Computed values

At the DFT (PBEsol) level, lanthanum gallate (space group Imma, orthorhombic) (-2.4% isotropic strain within the (010) plane) shows a volume of 11.4 Å³/atom. Experiment gives unstrained LaGaO3 (Pnma) a volume of 11.74 Å³/atom (diffraction).

At the DFT (PBE) level, CN3Nb4 (space group Cmmm, orthorhombic) shows a theoretical band gap of 0.00 eV.